With MACE-MPA-0 (machine-learned potential), we obtain for Mn4Bi3As (P-6m2, No. 187) a ΔH_f of 0.10 eV per atom. Calculations on PbGa (I-4m2, No. 119) with optB86b-vdW yield a ΔH_f of 0.17 eV per atom. With GGA-PBE, we obtain for B2 AgLa a mass per unit volume of 7.299 g/cm3, a mean nearest-neighbour distance of 3.316 Å, a lattice constant a of 3.829 Å and an average La-site bond length (8 nearest neighbors) of 3.316 Å. Experimentally, it has a = 3.792 Å (1.8 K, neutron diffraction). Calculations on NbReSe4 (P-6m2, No. 187) with vdW-DF-cx yield a theoretical energy gap of 0.00 eV. With r²SCAN, we obtain for SnGe2SiO8 (C2/m, No. 12) ((001) plane strained biaxially by +0.5%) an atomic volume of 9.6 A^3/atom. Calculations on NaCr8O13 (R-3) with PBE+U yield a net magnetic moment μ of 1.04 Bohr magnetons per atom. Calculations on Zn2SeTe (R3m, No. 160) (+2% uniaxial deformation along [0001]) with GGA-PBEsol yield an atomic volume of 25.4 A^3/atom. With r²SCAN, we obtain for YIn2BN4 (I4/mmm, No. 139) a theoretical minimum direct band gap of 1.027 eV. Calculations on a sheet of GeBiSbTe4 with HSE yield a theoretical energy gap of 0.74 eV. Calculations on LaCuOSe (P4/nmm) (-1.5% biaxial strain in the (110) plane) with LDA (VWN) yield a theoretical energy gap of 1.37 eV. When unstrained LaCuOSe (tetragonal, P4/nmm) is measured, the band gap is 2.82 eV (direct). With PET-OMAD-S (machine-learned potential), we obtain for Ge3SnS2Te2 (P4/mmm, No. 123) (at a pressure of 0.5 GPa) an atomic volume of 23.9 A^3/atom. Calculations on CuInSn2P4 (I-4, No. 82) (-1.2% uniaxial deformation along [001]) with GGA-PBE yield a strain energy per atom of 0.746 meV per atom and a uniaxial stress (tension positive) of -0.788 GPa.